Computed values

Calculations on tetragonal OsNaKO4 (I-4) with r²SCAN yield a mn* parallel to the (001) plane of 2.8 m_e and a conduction-band effective mass along c of 5.6 m_e.

Calculations on BaZnMn2F8 (P2/m) with r2SCAN+U yield a shear modulus G of 17.0 GPa, a Young modulus of 46.2 GPa, a Poisson's ratio of 0.36, a crystallographic density Dx of 4.44 g/cm³, a modulus of hydrostatic compression of 48.2 GPa and a universal anisotropy of 8.8.

Calculations on Y8MgS4 (I4/m) with r2SCAN+rVV10 yield a shear modulus G of 39.1 GPa, a Young modulus of 97.3 GPa, a Poisson's ratio of 0.24, a crystallographic density Dx of 4.30 g/cm³, a modulus of hydrostatic compression of 63.4 GPa and a universal anisotropy of 0.38.

Calculations on cubic Co4CuS8 (F-43m) with r²SCAN yield a CIE L* of 70, an a* of -4, a color parameter b* of -5 and a colour coordinate C* (CIELAB) of 6.

Calculations on HfNbNiGe2 (C2/m) with r²SCAN yield an optical dielectric constant (real part, 633 nm) of 7.9 and an imaginary permittivity ε″ at 633 nm of 21.

Measurements on Rh2S3 (Pbcn) find a band gap of 0.8 eV (300 K, thermal activation). Calculations on rhombohedral rhodium(III) sulfide (Rh2S3) (R-3c) with r2SCAN with spin–orbit coupling yield a r2SCAN+SOC band gap of 0.66 eV.

Calculations on orthorhombic Nb2Hf3B6 (Cmmm) with r²SCAN yield an interband part of Im ε(ω) at a photon energy of 0.5 eV of 41, an interband part of Im ε(ω) at a photon energy of 0.75 eV of 20, an interband part of Im ε(ω) at a photon energy of 1 eV of 17, an interband part of Im ε(ω) at a photon energy of 1.25 eV of 19, an interband part of Im ε(ω) at a photon energy of 1.5 eV of 19 and an interband part of Im ε(ω) at a photon energy of 2 eV of 15.

Calculations on tetragonal Zn4Ag8Y (I4/mmm) with r²SCAN yield a mean atoms-in-molecules (AIM) charge on Y of 1.78 e, a mean atoms-in-molecules (AIM) charge on Ag of -0.29 e and a mean atoms-in-molecules (AIM) charge on Zn of 0.14 e.

With r²SCAN, we obtain for monoclinic PtScSi3 (P2/m) an interband part of Im ε(ω) at a photon energy of 3 eV of 17 and an interband part of Im ε(ω) at a photon energy of 5 eV of 11.

With r2SCAN shifted to the HSE06 gap, we obtain for CaLaPH2 (Cmcm) a computed offset of the absorption onset above the band gap of 0.38 eV, an E_onset (direct absorption, α = 10/μm) of 2.21 eV, an absorption coefficient at 589 nm from direct transitions of 7.8 per μm and a limiting efficiency of a 0.5-micrometre-thick solar cell based on the direct absorption spectrum of 25.3 %.

Calculations on orthorhombic Li2B3O4F3 (P212121) with HSE yield a computed bandgap energy of 8.48 eV.

With r²SCAN, we obtain for cubic Ir3Sr2O9 (I23) a magnetization M of 0.14 μ_B/atom.

Calculations on rhombohedral ScTl2CsCl6 (R-3) with HSE yield a computed bandgap energy of 4.96 eV.

Calculations on monoclinic GaNi2P (P21/c) with r²SCAN yield a P 3p PDOS per atom integrated over occupied states of 3.6 and a centre of gravity of the occupied P 3p states with respect to the Fermi energy of -5.26 eV.

Calculations on PtIn4Ga (I41/amd) with r²SCAN yield a C_abs/V of a small sphere in water (400–700 nm) of 9.2 μm²/μm³ and a C_abs/V of a small sphere in water (700–1350 nm) of 4.4 μm²/μm³.

Calculations on CaCr2(PO4)2 (P-1) with r2SCAN+U yield a C44 of 50.0 GPa, a C55 of 37.7 GPa, a C66 of 36.3 GPa, a C14 of 0.0 GPa, a C15 of -10.5 GPa and a C16 of 0.9 GPa.